RbNaTlBi, (11-20) film, about 11 Å thick (on the ordered crystal's own axes)
functional: DFT-PBEsol
E<sub>vac</sub> − E<sub>CBM</sub>: 2.39 eV

Ga<sub>2</sub>Y<sub>2</sub>ICl<sub>7</sub> (P1)
functional: rVV10
incompressibility: 13 GPa

AlCaSiH (P3m1), (11-20)-oriented surface, 10.3 Å film
functional: DFT-r2SCAN
computed minimum direct band gap: 1.113 eV

T2-Ta5B2Si (I4/mcm), neutral Ta vacancy (4-fold site), 32-atom cell
functional: DFT-r2SCAN
N(E) within ~0.4 eV of E<sub>F</sub>: 0.281 states/eV per atom

RuNi3Al4 (P4/mmm), (110) surface, 4.2 Å film
functional: N12
electron work function: 4.54 eV

Ge<sub>2</sub>Sb<sub>4</sub>Se<sub>3</sub>Te<sub>5</sub> (Cm), Bi substitutional on Te (site 5 of 5), 1 in 15
functional: r²SCAN+rVV10
substitution energy: 0.46 eV

In<sub>2</sub>Hf<sub>5</sub>, (100)-oriented film, about 13 Å thick ({211} on the underlying cubic axes), with Zr for the outermost Hf
functional: HSEsol+SOC
electron work function: 3.65 eV

BaZn2AlGe (C2)
functional: DFT-r2SCAN
computed energy gap: 0.00 eV

rutile-type silica, (100)-oriented surface, 4.2 Å film
functional: DFT-PBEsol
computed energy gap: 4.73 eV
experiment: bulk SiO2 (P42/mnm): optical gap 8.75 eV (single crystal, 290 K, optical absorption threshold)

Al<sub>6</sub>Ga<sub>2</sub>Co (P-62m), (10-10)-oriented surface, 17.8 Å film
functional: OFR2
N(E) within ~0.2 eV of E<sub>F</sub>: 0.324 states/eV per atom

Al<sub>2</sub>Ta<sub>3</sub>C (P4<sub>1</sub>32)
functional: DFT-HSE06
formation energy: -0.58 eV atom⁻¹

AlGaSe<sub>3</sub> (Cmc2<sub>1</sub>), 2D form, 2 layers
functional: rVV10
ionization potential: 6.12 eV

Ga<sub>4</sub>InP<sub>2</sub>As<sub>3</sub> (I-4m2), (100)-oriented surface, 8.0 Å film
functional: DFT-r2SCAN
E<sub>vac</sub> − E<sub>CBM</sub>: 3.95 eV

VNICl<sub>3</sub>, S substitutional on Cl (site 3 of 3) in a sheet, 16.7% S
functional: DFT-PBEsol
remark: doubtful
electron work function: 6.40 eV

FeZr<sub>3</sub> (P4/mmm)
functional: PET-OMat-S (machine-learned potential)
polycrystalline shear modulus in the Voigt-Reuss-Hill approximation: 28.96 GPa
VRH Young's modulus: 79.39 GPa
C11: 179.0 GPa
C12: 62.28 GPa
C13: 75.25 GPa
C33: 139.5 GPa

Rh<sub>3</sub>CoY<sub>2</sub>B<sub>4</sub>C<sub>2</sub> (C222)
functional: DFT-r2SCAN
ρ<sub>calc</sub>: 7.154 g/cm3
⟨d<sub>NN</sub>⟩: 1.901 Å
a-axis lattice constant: 5.233 Å
cell parameter along the b axis: 10.38 Å
c-axis lattice parameter: 5.234 Å
mean interatomic distance between rhodium and its 4 nearest neighbouring atoms: 2.172 Å

AlTi<sub>3</sub>O (Cmcm)
functional: DFT-r2SCAN
N(E) within ~0.4 eV of E<sub>F</sub>: 0.592 states/eV per atom

AlZnCoRh (F-43m), (110)-oriented surface, 4.1 Å film
functional: DFT-PBEsol
magnetic moment per atom: 0.28 μB/atom

Pt<sub>2</sub>IrMn (P4/mmm), neutral Mn-on-Ir antisite defect, 32-atom cell
functional: DFT-HSE06
remark: doubtful: the run may have ended in a false, metastable or unconverged electronic or spin state
total magnetic moment per cell: 5.058 μ_B

Co<sub>3</sub>Fe<sub>4</sub> (R-3m)
functional: MACE-MPA-0 (machine-learned potential)
remark: without LO-TO splitting
highest phonon wavenumber at q = 0 (without LO–TO splitting): 258 1/cm

Mo<sub>4</sub>V<sub>3</sub> (I4/mmm), (100)-oriented surface, 4.6 Å film
functional: DFT (LDA)
electron work function: 4.34 eV

Pb<sub>2</sub>AcNaS<sub>4</sub> (I4/mmm), (100)-oriented surface, 11.8 Å film
functional: BEEF-vdW
ionization potential: 4.67 eV

Zn2SeS (R3m)
functional: DFT-HSE06
a-axis lattice constant: 3.929 Å
c-axis lattice parameter: 19.27 Å
ρ<sub>calc</sub>: 4.673 g/cm3
⟨d<sub>NN</sub>⟩: 2.377 Å
mean interatomic distance between sulfur and its 4 nearest neighbouring atoms: 2.373 Å

Mg4IrPtSi2 (P-6m2), (11-20) surface, 10.5 Å film
functional: DFT-HSE06
N(E) within ~0.2 eV of E<sub>F</sub>: 0.228 states/eV per atom